With HSE03, we obtain for YSc4GaN6 in Cm (on the lattice of YSc4InN6) a calculated bandgap of 1.2 eV.
With PBE+D3, we obtain for Al4PSb3 in Pmm2 (-1% biaxial strain in the (001) plane) a conduction-band effective mass of 0.20 m_0.
With DFT-r2SCAN, we obtain for LaMn2Ag3 in P6/mmm (remark: doubtful: it includes the strain energy of another functional's geometry) an E_form of 0.0 eV per atom.
Calculations on Co3PtSi8 in Pmmm with GFN1-xTB (tight binding) (remark: without LO-TO splitting) yield a highest phonon wavenumber at q = 0 (without LO–TO splitting) of 404 cm-1.
When SiO2 (P42/mnm) is measured, the shear modulus is 220 GPa (ultrasonic sound velocities), the Young's modulus is 536.2 GPa (single crystal, Hill average of measured single-crystal constants), the C11 is 466 GPa (stishovite, Brillouin scattering), the C12 is 211 GPa (stishovite (rutile structure), 298 K) and the C13 is 203 GPa (stishovite (rutile structure), 298 K). Calculations on stishovite (silicon(IV) oxide) with DFT-r2SCAN yield a Hill-averaged shear modulus G_H of 225.5 GPa, a VRH Young's modulus of 544.2 GPa, an elastic stiffness constant C11 of 449.9 GPa, an elastic stiffness constant C12 of 201.2 GPa and an elastic stiffness constant C13 of 195.8 GPa.
With MACE-MPA-0+D3(BJ) (machine-learned potential), we obtain for InGaAl2O6 in R3 a Hill-averaged shear modulus G_H of 104.2 GPa, a VRH Young's modulus of 266.7 GPa, an elastic stiffness constant C11 of 382.9 GPa, an elastic stiffness constant C12 of 162.8 GPa, an elastic stiffness constant C13 of 110.9 GPa and an elastic stiffness constant C33 of 302.8 GPa.
Experiment gives HCl (Cmc21) a volume of 19.77 Å³/atom (diffraction). Calculations on HCl in I4mm with rev-vdW-DF2 yield a V/N of 19 A^3/atom.
Calculations on WTa3Se4Te4 in P3m1 with DFT-r2SCAN (remark: doubtful) yield an average DOS within approximately ±0.4 eV of the Fermi level of 0.545 states/eV per atom.